Q: What does DFT (PBE) give for a sheet of RuOCl2 (remark: without LO-TO splitting)?
A: The top zone-centre optical mode is 782 1/cm.

In experiments on Si0.5Ge0.5 (diamond-type random alloy, Fd-3m), the highest zone-centre phonon is 490 cm⁻¹ (film, 300 K, Raman scattering).
Task: estimate the Tersoff (force field) result for SiGe [R-3m] (+0.5% biaxial strain in the (0001) plane) (remark: without LO-TO splitting).
Answer: top zone-centre optical mode 500 1/cm